First-principles data

Ge4SSe3 in Pm, at 2 GPa; LDA; computed band-gap energy 0.29 eV [expt.: GeS0.25Se0.75 (alloy, Pnma): band gap 1.27 eV (nanostructure, diffuse reflectance)]
cubic barium titanate in Pm$\bar{3}$m, no. 221, shear strain of +3.38% between the [001] and [110] directions; GW (G₀W₀@PBE); computed band-gap energy 2.84 eV [expt.: unstrained BaTiO3 (Pm-3m): band gap 3.41 eV (thermal gap from high-temperature equilibrium conductivity (above 600 C), conductivity minimum vs PO2)]